AlBN₂ (Pmmn, #59) was studied in rev-vdW-DF2, where its longest distance from B to its first shell of neighbours equals 1.544 Å.

Within PBEsol, rhombohedral lanthanum aluminate is found to have a theoretical smallest direct gap of 4.020 eV. As measured, it has a band gap of 5.6 eV (single crystal, optical measurement).